AgInTe2 (P-4m2)
functional: HSE06
computed E_gap: 0.68 eV
experimental value: AgInTe2 (I-42d): band gap 0.93 eV

tetragonal CaIr₂Zn₂ (P4/nmm, tetragonal)
functional: r²SCAN
computed E_gap: 0.00 eV

Cs2TlInTe4 (I-42m)
functional: HSE06
computed E_gap: 1.31 eV

rhombohedral NaSbF₆ (R-3, rhombohedral)
functional: an optimally tuned hybrid with spin-orbit coupling
computed E_gap: 12.09 eV

orthorhombic LiBeN (Pnma, orthorhombic)
functional: r²SCAN+rVV10
computed E_gap: 3.44 eV

orthorhombic LuAl₂B₆ (Pmma, orthorhombic)
functional: PBE
computed E_gap: 0.00 eV

monoclinic SrGeBr₄ (P2/m, monoclinic)
functional: HSE06
computed E_gap: 3.39 eV

monoclinic CoO(OH) (P2₁/c, monoclinic)
functional: r²SCAN+U+rVV10
computed E_gap: 2.00 eV

hexagonal TmAu₃ (P6₃/mmc, hexagonal)
functional: PBE
remark: 4f levels left out
computed E_gap: 0.00 eV

rhombohedral ThTi₂H₆ (R3, rhombohedral)
functional: PBEsol
computed E_gap: 0.00 eV

orthorhombic AgInOCl₂ (Pmmn, orthorhombic)
functional: HSE06
computed E_gap: 0.95 eV

tetragonal SrTaO₂N (P4/mbm, tetragonal)
functional: DD-r²SCANH with spin-orbit coupling
computed E_gap: 1.70 eV
experimental value: SrTaO2N (tetragonal perovskite, I4/mcm): band gap 2.1 eV (powder, diffuse reflectance)

tetragonal LiCu₂NbS₄ (I-4, tetragonal)
functional: HSE06
computed E_gap: 1.64 eV

tetragonal KInTe₂ (I4/mcm, tetragonal)
functional: HSE06
computed E_gap: 1.81 eV

monoclinic Ca₂GeSiN₄ (Cm, monoclinic)
functional: HSE06
computed E_gap: 3.65 eV

hexagonal NaZnSb (P6₃/mmc, hexagonal)
functional: HSEsol
computed E_gap: 1.48 eV